DFT results

[r2SCAN+D3(BJ)] trigonal S₆SnTaZr in P3m1, No. 156, pressure: 2 GPa: near-Fermi-level density of states (DOS, window half-width ≈ 0.2 eV) = 0.272 states/eV per atom
[GGA-PBEsol] tetragonal AuCd₂GaTe₄ in I4̄2m, No. 121 (remark: without LO-TO splitting): maximum zone-center phonon frequency (no LO-TO splitting) = 192 cm⁻¹
[GGA-PBEsol] A15 PtTi₃, biaxially strained by -2% in the (111) plane: volume per atom = 15 Å3/atom [experiment: unstrained PtTi3 (Pm-3n): volume 15.91 Å³/atom (diffraction)]
[HISS] rhombohedral InLuSe₂ in R3m, No. 160, biaxially strained by -1% in the (0001) plane: calculated band gap E_g = 1.1 eV
[GGA-PBEsol] hexagonal Gd₂GeNi₂Si in P6̄m2, No. 187: near-Fermi-level density of states (DOS, window half-width ≈ 0.2 eV) = 1.107 states/eV per atom, DOS spin polarization near E_F = -8.14 %, largest on-site spin moment = 6.799 μ_B, G_Hill = 26.70 GPa, VRH Young's modulus = 72.53 GPa, elastic modulus C11 = 178.0 GPa
[r²SCAN] InVO4 in Cmcm, +0.75% biaxial strain in the (100) plane: longest O bond length in the first coordination shell = 1.773 Å, strain component in the direction normal to (100) = -0.502 %
[GGA-PBEsol] orthorhombic InN₃Sc₂ in Immm, No. 71: volume per atom = 12 Å3/atom
[HISS] tetragonal Mo₃Nb₄Ru in P4/mmm, No. 123: near-Fermi-level density of states (DOS, window half-width ≈ 0.2 eV) = 0.401 states/eV per atom